At the PET-MAD-S 1.6 (machine-learned potential) level, MgHg₃Se₂Te₂ (Cmm2) shows a VRH shear modulus G of 13.54 GPa, a VRH Young's modulus of 36.67 GPa, a Voigt-Reuss-Hill Poisson ratio ν_VRH of 0.354, a v_L (polycrystal) of 2.975 km/s, a polycrystalline transverse sound velocity of 1.415 km/s and a Θ_D (elastic) of 149.4 K.
At the PET-OMat-S (machine-learned potential) level, Zr₆VSb₂ (P-62m) shows a minimum optical phonon frequency ω_min at the Γ point (imaginary modes negative) of 68.75 cm⁻¹.
At the HSE06 hybrid DFT level, Tl₂GeBr₃Cl₂I (Cm) shows an effective mass of electrons of 0.46 m₀.
Measurements on CdSe (P63mc) find a volume of 28.05 Å³/atom (diffraction). According to N12, cadmium selenide (R3m) has an atomic volume of 28.5 A^3/atom.